{"formula": "SrPbSn₂O₆", "sg": "#146", "xc": "evGW0@PBEsol", "theoretical E_g [eV]": 4.03}
{"formula": "YTe", "sg": "#129", "xc": "CHGNet 0.3.0 (machine-learned potential)", "remark": "doubtful", "cell volume per atom [Å^3/atom]": 29.3, "measured": "YTe (Fm-3m): volume 28.30 Å³/atom (diffraction)"}
{"formula": "ZnB2GeO6", "sg": "R-3", "xc": "GGA-PBEsol", "effective mass of electrons [m₀]": 0.61}
{"formula": "Rb₂TeO₄", "sg": "#121", "xc": "HSE", "theoretical minimum vertical band gap [eV]": 4.875}
{"formula": "Sn₃Be₃Se₄Te₂", "sg": "#156", "xc": "r²SCAN", "remark": "without LO-TO splitting", "top zone-centre optical mode [cm⁻¹]": 544}
{"formula": "Ca₂Pt₃Ag", "sg": "#166", "xc": "mBEEF", "DOS within ~0.2 eV of E_F [states/eV per atom]": 0.521}
{"formula": "Ti₂PtIrCu₂Al₂", "sg": "#115", "xc": "r²SCAN", "ΔH_f [eV atom⁻¹]": -0.75}
{"formula": "CrRh₂", "sg": "#194", "case": "(11-20) biaxial strain, ε_∥ = +2%, ε_⊥ = 0", "xc": "PBEsol+DMFT", "maximum PM-phase persistent d-shell moment [μB]": 0.394, "maximum equal-time d-shell moment [μB]": 2.146, "mass enhancement m*/m": 1.312}
{"formula": "In2TeSe", "sg": "R3m", "xc": "PBEsol+D3", "remark": "doubtful: the gap is so narrow that the bands may be crossed or inverted", "theoretical minimum vertical band gap [eV]": 0.109}
{"formula": "Mg2AsPSe6", "sg": "R3", "xc": "HSE06+D3", "cell volume per atom [Å^3/atom]": 24.8}
{"formula": "ordered Si₀.₁Ge₀.₉", "sg": "#119", "case": "+1.6% [110] uniaxial strain, lateral dimensions fixed", "xc": "PET-OMAD-S (machine-learned potential)", "lowest ω_opt(Γ) (< 0 if imaginary) [cm⁻¹]": 60.17}
{"formula": "Mg3ZrPt4", "sg": "Im-3m", "xc": "PET-OMat-S (machine-learned potential)", "cell volume per atom [Å^3/atom]": 16.9}